Simulation summary

Calculations on Co5RuAl6 (Cmmm) with vdW-DF3-opt1 yield a density of states within about 0.4 eV of the Fermi level of 0.352 states/eV per atom.
With rMS-RPBEl, we obtain for HfZrNb2Ga2 (I4mm) a density of states within about 0.4 eV of the Fermi level of 0.758 states/eV per atom.
With TASK, we obtain for CrPt2Cd (P4/mmm) a density of states within about 0.4 eV of the Fermi level of 0.680 states/eV per atom and a largest spin moment on one atom of 3.551 μB.
Calculations on SrMn₇O₁₂ (Im-3) (-3% isotropic strain within the (001) plane) with DFT (PBEsol) (remark: doubtful: two programs disagree under PBEsol) yield a density of states within about 0.4 eV of the Fermi level of 0.427 states/eV per atom.
With EV93, we obtain for CaUSi₄ (Cm) (remark: not the ground state) a density of states within about 0.4 eV of the Fermi level of 1.024 states/eV per atom, a spin polarisation near the Fermi level of 39.83 % and a largest spin moment on one atom of 2.189 μB.
Calculations on Cu₂ZnPbTe₄ (Aem2) (using the Cu₂ZnGeTe₄ cell parameters) with HSE06 hybrid DFT yield a density of states within about 0.4 eV of the Fermi level of 0.254 states/eV per atom.
Calculations on Y2NiPdAs2 (Pmc21) (+1.6% uniaxial strain along [010], other dimensions held) with TASK yield a density of states within about 0.4 eV of the Fermi level of 0.291 states/eV per atom.
Calculations on V₂NiRu₇Si₆ (Fmm2) (ε_biax = -2.25% in the (001) plane, all other strains zero) with OFR2 yield a density of states within about 0.4 eV of the Fermi level of 0.510 states/eV per atom.
With OFR2, we obtain for Ti₈Ru₃Cu₅ (P4mm) a density of states within about 0.4 eV of the Fermi level of 1.021 states/eV per atom.
Calculations on CoNi12Ag3 (P4/mmm) with DFT (PBEsol) yield a density of states within about 0.4 eV of the Fermi level of 1.429 states/eV per atom, a spin polarisation near the Fermi level of -58.79 %, a shear modulus (Hill average) of 83.18 GPa, a Young's modulus (Hill average) of 219.2 GPa, an elastic constant C11 of 265.1 GPa and an elastic constant C12 of 168.7 GPa.
With AM05, we obtain for L10 CoPt (P4/mmm) (parallel spin alignment) a density of states within about 0.4 eV of the Fermi level of 1.135 states/eV per atom, a spin polarisation near the Fermi level of -58.76 % and a largest spin moment on one atom of 1.936 μB. In the lab, CoPt (P4/mmm) shows an ordered moment of 1.7 μB (for Co, on a powder).
Calculations on FeZn₅Cd (Ama2) with r2SCAN meta-GGA yield a density of states within about 0.4 eV of the Fermi level of 0.412 states/eV per atom, a spin polarisation near the Fermi level of -36.97 % and a largest spin moment on one atom of 2.256 μB.
With SCAN, we obtain for LiNbIrAl (P4/nmm) a density of states within about 0.4 eV of the Fermi level of 0.518 states/eV per atom.
Calculations on Y₆CAs₂S₃ (C2/m) with r2SCAN meta-GGA yield a density of states within about 0.4 eV of the Fermi level of 0.255 states/eV per atom.
Calculations on Nb4Mo8IrRh3 (Cm) (+3% biaxial strain in the (001) plane, other dimensions held) with DFT (PBEsol) yield a density of states within about 0.4 eV of the Fermi level of 1.143 states/eV per atom, an energy relative to the unstrained cell of 50.82 meV/atom and a mean in-plane stress, positive in tension of 16.13 GPa.
Calculations on Cu₃CdHfO₆ (R3m) with DFT (PBEsol) yield a density of states within about 0.4 eV of the Fermi level of 0.803 states/eV per atom, a spin polarisation near the Fermi level of -26.71 % and a largest spin moment on one atom of 0.517 μB.
With DFT-LDA, we obtain for Ir₂AlInO₈ (P-1) a density of states within about 0.4 eV of the Fermi level of 0.473 states/eV per atom.
Calculations on Ta₂Re₂STe₇ (P3m1) (using the V₂Re₂STe₇ cell parameters) with r2SCAN+rVV10 yield a density of states within about 0.4 eV of the Fermi level of 0.496 states/eV per atom, a spin polarisation near the Fermi level of 15.10 % and a largest spin moment on one atom of 0.798 μB.
With DFT-LDA, we obtain for Al₈N₂P₄SbAs (Amm2) a density of states within about 0.4 eV of the Fermi level of 0.058 states/eV per atom.
With DFT (PBEsol), we obtain for Pd₅AuSn₃ (P6₃/mcm) (P = 2.5 GPa) a density of states within about 0.4 eV of the Fermi level of 0.331 states/eV per atom.
Calculations on Zr₂FeSi₃ (P6₃/mmc) with SOGGA11 yield a density of states within about 0.4 eV of the Fermi level of 0.695 states/eV per atom.
Calculations on IrCo3Ni (Imm2) (+1% biaxial strain in the (010) plane) with SOGGA yield a density of states within about 0.4 eV of the Fermi level of 1.318 states/eV per atom and a largest spin moment on one atom of 1.645 μB.
Calculations on RuGe₄ (P3₁21) with optB88-vdW (remark: doubtful: the average over energy may be far from the value at the Fermi level itself, and can even change the other way) yield a density of states within about 0.4 eV of the Fermi level of 0.432 states/eV per atom.
Calculations on Zr₄VMo₅Ir₂ (Amm2) (sheared by +2.4% between the [100] and [001] axes) with DFT (PBEsol) yield a density of states within about 0.4 eV of the Fermi level of 0.821 states/eV per atom, an energy relative to the unstrained cell of 2.011 meV/atom and a shear stress of 1.570 GPa.